We ran r2SCAN on Mn on the Ni site (site 2 of 2) in CoNi6Ti (P4/mmm) (sublattice concentration 1/24) and found that its density of states within about 0.4 eV of the Fermi energy is 0.740 states/eV per atom, its DOS spin polarization near EF is -64.35 %, its M_tot per cell is 19.66 μB and its highest spin moment of any atom is 3.441 μB.
When AuCuO2 (P21/m) is calculated with r²SCAN+D3(BJ), the density of states within about 0.4 eV of the Fermi energy is 0.360 states/eV per atom.
We ran rev-vdW-DF2 on HfSe8TaZr2 (P2/m) and found that its density of states within about 0.4 eV of the Fermi energy is 0.307 states/eV per atom.
We ran OFR2 on Ca substituting for Ta (site 2 of 2) in 6R-TaS2 (R3m) (1 in 8) and found that its density of states within about 0.4 eV of the Fermi energy is 0.404 states/eV per atom.
When C3Hf2Mo2 (P-1) is calculated with r2SCAN, the density of states within about 0.4 eV of the Fermi energy is 0.391 states/eV per atom.
When La on the Ca site (next to 10 Cu and 2 Zn) in Ca2Cu3Zn (Fmmm) (sublattice concentration 1/12) is calculated with PBEsol, the density of states within about 0.4 eV of the Fermi energy is 0.510 states/eV per atom.
We ran PBEsol on BiSc2 (P4/nmm) and found that its density of states within about 0.4 eV of the Fermi energy is 0.897 states/eV per atom.
When a neutral Ba vacancy defect (site 2 of 2) in Ba3Hf2O9Y (P-3m1) (simulation box of 30 atoms) is calculated with PBEsol, the density of states within about 0.4 eV of the Fermi energy is 0.874 states/eV per atom.
We ran r2SCAN on In on the Mg site (next to 4 Mg and 4 Zr) in Mg2RhZr (F-43m) (sublattice concentration 1/16) and found that its density of states within about 0.4 eV of the Fermi energy is 0.754 states/eV per atom.
When Bi on the Sn site in AgAu2In2Sn (P-4m2) (sublattice concentration 1/4) is calculated with r²SCAN+D3(BJ)-ATM, the density of states within about 0.4 eV of the Fermi energy is 0.334 states/eV per atom.
When Bi on the vanadium site in CV2 (P-3m1) (dopant: Bi, 16.7%) is calculated with HSE06, the density of states within about 0.4 eV of the Fermi energy is 0.342 states/eV per atom.
When InMgRh2 (P4/mmm) is calculated with HISS, the density of states within about 0.4 eV of the Fermi energy is 0.258 states/eV per atom.
We ran vdW-DF2 on RuCo3Ni2Cu2 (P-1) and found that its density of states within about 0.4 eV of the Fermi energy is 1.386 states/eV per atom, its DOS spin polarization near EF is -35.93 % and its highest spin moment of any atom is 1.417 μB.
When a neutral Ti-on-Ru antisite (next to 1 Nb and 7 Ti) in Ti5NbRu6 (Immm) (24-atom cell) is calculated with HISS, the density of states within about 0.4 eV of the Fermi energy is 0.290 states/eV per atom.
When BFe (Cmcm) is calculated with HSE12, the density of states within about 0.4 eV of the Fermi energy is 0.243 states/eV per atom, the DOS spin polarization near EF is -20.32 % and the highest spin moment of any atom is 2.753 μB. When BFe (Pnma) is measured, the ordered moment is 1.1 μB (for Fe, 4 K, magnetisation).
We ran r²SCAN+SOC on a neutral As vacancy (site 1 of 2) in Y6As3TeS2 (C2/m) (36-atom cell) and found that its density of states within about 0.4 eV of the Fermi energy is 0.380 states/eV per atom.
We ran r²SCAN+SOC on Al4Ca (I4/mmm) and found that its density of states within about 0.4 eV of the Fermi energy is 0.302 states/eV per atom.
When AuNb7 (P4/mmm) is calculated with LDA, the density of states within about 0.4 eV of the Fermi energy is 0.913 states/eV per atom.
We ran r2SCAN on NbS4Ta (I41md) and found that its density of states within about 0.4 eV of the Fermi energy is 0.508 states/eV per atom.
We ran rev-vdW-DF2 on a neutral Cu interstitial in AgCu8Se6 (R-3) (simulation box of 30 atoms) and found that its density of states within about 0.4 eV of the Fermi energy is 0.485 states/eV per atom.
We ran r²SCAN+D3(BJ) on a neutral In vacancy in Nb3In (P4/mmm) (32-atom cell) and found that its density of states within about 0.4 eV of the Fermi energy is 0.639 states/eV per atom.
We ran HISS on a neutral N vacancy defect (site 1 of 2) in N4Sc5 (R-3m) (simulation box of 36 atoms) and found that its density of states within about 0.4 eV of the Fermi energy is 0.310 states/eV per atom.
We ran optB88-vdW on SScTe (Cmcm) and found that its density of states within about 0.4 eV of the Fermi energy is 0.308 states/eV per atom.
When K on the Ba site (site 1 of 2) in Ba3LaTe4 (Cmmm) (sublattice concentration 1/12) is calculated with PBEsol, the density of states within about 0.4 eV of the Fermi energy is 0.338 states/eV per atom.